First-principles data

At the SevenNet-l3i5 (machine-learned potential) level, VNi (P21/m) (-0.8% uniaxial strain along [010]) shows a cell volume per atom of 11.7 Å3/atom.

According to HSE12, ordered Sn0.25Si0.75 (P-4m2) (pressurized to 1 GPa) has a cell volume per atom of 22.9 Å3/atom.

According to HISS, Ni3Sn-type Ni3In (+1.5% (11-20) biaxial strain) (remark: doubtful: the cell isn't fully relaxed) has a cell volume per atom of 14.0 Å3/atom.

According to PET-OMAD-S (machine-learned potential), CdGaSbS (R3m) has a cell volume per atom of 26.6 Å3/atom.

At the MACE-MPA-0 (machine-learned potential) level, ScNi4In (Cmmm) shows a cell volume per atom of 14.6 Å3/atom.

At the r²SCAN level, SrZn2F6 (P-31m) shows a cell volume per atom of 14.1 Å3/atom.

According to PBEsol, ordered Cd0.25Hg0.75Te (R3m) (pressurized to 1.5 GPa) has a cell volume per atom of 33.3 Å3/atom.

According to MS1, Ti2CSi (Pmn2_1) has a cell volume per atom of 12.4 Å3/atom.

According to r2SCAN+rVV10, WTlOIBr3 (Cm) has a cell volume per atom of 27.2 Å3/atom.

At the rigid-ion Morse (force field) level, zinc germanate (I-42m) (remark: doubtful: it relaxed to a cell whose proportions differ from the given one's by over 8%) shows a cell volume per atom of 13.1 Å3/atom. In the lab, Zn2GeO4 (R-3) shows a volume of 13.41 Å³/atom (diffraction).

According to Tersoff (force field), wurtzite beryllium oxide (P6_3mc) (-1.5% (11-20) biaxial strain) has a cell volume per atom of 7.2 Å3/atom. Experimentally, unstrained BeO (P63mc) has a volume of 6.90 Å³/atom (diffraction).

At the PBEsol level, Na2AgCl3 (Immm) (+1% (001) biaxial strain) shows a cell volume per atom of 21.5 Å3/atom.

According to PBEsol, aluminum nitride (P4_2/mnm) (uniaxially strained by +3% along [110]) has a cell volume per atom of 11.1 Å3/atom. When unstrained AlN (P63mc) is measured, the volume is 10.43 Å³/atom (diffraction).

According to LDA, Hg4CdS5 (I-4m2) has a cell volume per atom of 24.7 Å3/atom.

According to PBEsol, Fe3Pb (P6_3/mmc) has a cell volume per atom of 14.3 Å3/atom.

At the HSE03 level, Zn3Ru (P6_3/mmc) shows a cell volume per atom of 13.7 Å3/atom. Experiment gives Zn3Ru (I4/mmm) a volume of 13.80 Å³/atom (293 K, diffraction).

According to HISS+SOC, YScC (P2/m) (uniaxially strained by +0.8% along [010]) has a cell volume per atom of 20.4 Å3/atom.

At the r²SCAN level, Hf2ZrMoSi2 (Fmm2) shows a cell volume per atom of 17.5 Å3/atom.

At the r²SCAN level, Ga3AlN2Sb2 (P3m1) shows a cell volume per atom of 18.4 Å3/atom.

According to PBEsol, As2SO6 (C2/c) (remark: doubtful: two programs disagree under PBEsol) has a cell volume per atom of 13.5 Å3/atom. When As2SO6 (P21212) is measured, the volume is 14.31 Å³/atom (diffraction).

According to PBEsol+U, MgCdZn5Se7 (R3m) has a cell volume per atom of 23.1 Å3/atom.

According to PET-OMAD-S (machine-learned potential), TiTa2Nb2 (C2/m) has a cell volume per atom of 17.3 Å3/atom.

At the PET-OMAD-S+D3(BJ) (machine-learned potential) level, Zr2N2Se (P63/mmc) (+0.5% biaxial strain in the (0001) plane) shows a cell volume per atom of 14.7 Å3/atom.

At the HSE06 level, SiGe4C (P3m1) (uniaxially strained by +0.75% along [1-100]) shows a cell volume per atom of 18.8 Å3/atom.

According to PBEsol, Ir4Bi4Se3S (R3) has a cell volume per atom of 20.4 Å3/atom.

According to Stillinger-Weber (force field), CdHgZn2Se4 (Cm) (-1% uniaxial strain along [100]) has a cell volume per atom of 25.1 Å3/atom.

According to r²SCAN, zinc-blende CdTe (F-43m) (at 2 GPa) has a cell volume per atom of 33.7 Å3/atom. Experimentally, CdTe (F-43m) at ambient pressure has a volume of 34.01 Å³/atom (diffraction).

According to PBEsol, Nd2Ir3Pt (R-3m) (remark: doubtful) has a cell volume per atom of 18.0 Å3/atom.

According to rVV10, LiH2I (P2_1/m) has a cell volume per atom of 19.2 Å3/atom.

At the HSE06 level, Fe5Ge (C2/m) (remark: doubtful) shows a cell volume per atom of 12.6 Å3/atom.

According to r²SCAN, Ti2TaW5 (C2/m) has a cell volume per atom of 16.1 Å3/atom.

According to r²SCAN, RhPt3 (Pm-3m) has a cell volume per atom of 14.9 Å3/atom.